Calculated properties

* hexagonal W2MoN3 (P-6m2, hexagonal), neutral molybdenum vacancy, (0001) biaxial strain ε = +2%, 24-atom cell, relative to the pure elements: r2SCAN+SOC (remark: doubtful: it includes the strain energy of another functional's geometry) defect formation energy -1.68 eV
* tetragonal HfWSn2Si4O16 (P-4m2, tetragonal): PET-MAD-S 1.6 (machine-learned potential) bulk modulus 215 GPa
* Sc3InN4 (C2/m), (010) surface, 6.5 Å film: DFT (PBE) mean distance to the nearest neighbour 2.089 Å, distance between the film's outermost nuclei 4.826 Å, shortest distance between two atoms 2.040 Å
* Al5P2As3 (Cm), (010) surface, 4.0 Å film: DFT (PBEsol) ionization energy 5.80 eV
* tetragonal In2GaP2As (I-4m2, tetragonal): DFT (PBEsol) volume 24.4 Å³/atom
* hexagonal niobium(IV) selenide (NbSe2) (P63/mmc, hexagonal), 2D sheet, 2-layer-thick film: PBE+D3(BJ) work function 5.54 eV; vs experimental value: NbSe2 (P63/mmc): work function 5.9 eV
* cubic Si4GeC3 (P-43m, cubic), neutral antisite silicon on the carbon sublattice, cell size N_atoms = 32: DFT (PBEsol) mean outward shift of the defect site's first shell of neighbours 0.324 Å, largest shift of a host atom 0.338 Å
* monoclinic Ga3PAsSb (Cm, monoclinic): DFT (PBEsol) shortest distance between two atoms 2.358 Å